MACE-MPA-0 (machine-learned potential) run on Mg2TiSiO6 (R3), -3.6% uniaxial strain along [0001], other dimensions held finished: strain energy per atom = 11.73 meV per atom, uniaxial normal stress (compression negative) = -10.87 GPa
SCAN run on CaFe₂OS₂ (Pmmn) finished: calculated bandgap energy = 0.0 eV
DFT-PBEsol run on Hf₂Mo₂CN (Cmmm), ε_biax = +3% in the (010) plane finished: density of states within about 0.2 eV of the Fermi energy = 0.658 states/eV per atom, strain energy per atom = 34.64 meV per atom, direction-averaged in-plane stress σip (positive for tension) = 13.00 GPa
optB88-vdW run on CLYC (Cs₂LiYCl₆), +1% [110] uniaxial strain (remark: doubtful) finished: harmonic mean of the directional hole effective masses = 1.573 mₑ
DFT-PBEsol run on ScCu2InO4 (P2/m) finished: calculated bandgap energy = 1.2 eV
LDA (VWN) run on B2 CoFe (Pm-3m), at 6 GPa finished: net spin moment = 2.2 μ_B/atom; vs experiment: CoFe (Pm-3m) at ambient pressure: saturation moment per atom 2.5 μB (0 K)
revPBE run on δ-MoN (P6₃mc), ε_biax = -1% in the (0001) plane finished: density of states within about 0.4 eV of the Fermi energy = 0.415 states/eV per atom
DFT-PBE run on titanium tin selenide TiSnSe₄, two-dimensional (2D) nanosheet, in-plane εxx = εyy = +0.8% finished: density of states within about 0.2 eV of the Fermi energy = 0.204 states/eV per atom, strain energy per atom = 1.328 meV per atom, mean in-plane stress (σxx + σyy)/2 (negative in compression) = 0.562 N/m
EAM (force field) run on Co-Ag-Cu compound CoAgCu (P3m1), ε_biax = -3% in the (0001) plane finished: volume per atom = 13 Å^3/atom
DFT-PBEsol run on ordered Mg₀.₂₅Zn₀.₇₅S (Pm), -2.4% [010] uniaxial strain finished: cell parameter a = 6.307 Å, lattice parameter b = 3.741 Å, c = 6.726 Å, calculated density = 3.649 g/cm3, average nearest-neighbor distance ⟨dNN⟩ = 2.325 Å, smallest first-neighbour distance of sulfur = 2.299 Å
DFT-PBE run on Pt-Cu-Sn compound PtCuSn₂ (P3̄m1) finished: cell parameter a = 4.195 Å, c = 5.296 Å, calculated density = 10.21 g/cm3, average nearest-neighbor distance ⟨dNN⟩ = 2.704 Å
DFT-PBE run on cadmium sulfide CdS (P6₃/mmc) finished: calculated density = 5.664 g/cm3, average nearest-neighbor distance ⟨dNN⟩ = 2.767 Å, cell parameter a = 3.883 Å, c = 6.487 Å, closest interatomic contact involving cadmium = 2.767 Å; vs experiment: CdS (hexagonal, P63mc): density 4.8 g/cm³
DFT-PBE run on LiNbS2 (P-6m2), -0.5% biaxial strain in the (0001) plane finished: volume per atom = 16 Å^3/atom; vs experiment: unstrained LiNbS2 (P63/mmc): volume 15.49 Å³/atom (diffraction)
TPSS run on ordered Sn₁.₅Ge₀.₅C (P3m1) finished: density of states within about 0.2 eV of the Fermi energy = 0.238 states/eV per atom
PET-OMAD-S (machine-learned potential) run on Ag-Cu-Sn compound Ag₁₁CuSn₄ (Fmm2), ε_biax = -3% in the (010) plane finished: volume per atom = 17 Å^3/atom
SevenNet-0 (machine-learned potential) run on RuNi3Ge4 (Pm), +3.6% uniaxial strain along [001] (remark: doubtful: it relaxed to a cell whose proportions differ from the given one's by over 8%) finished: strain energy per atom = 1.953 meV per atom, uniaxial normal stress (compression negative) = 1.428 GPa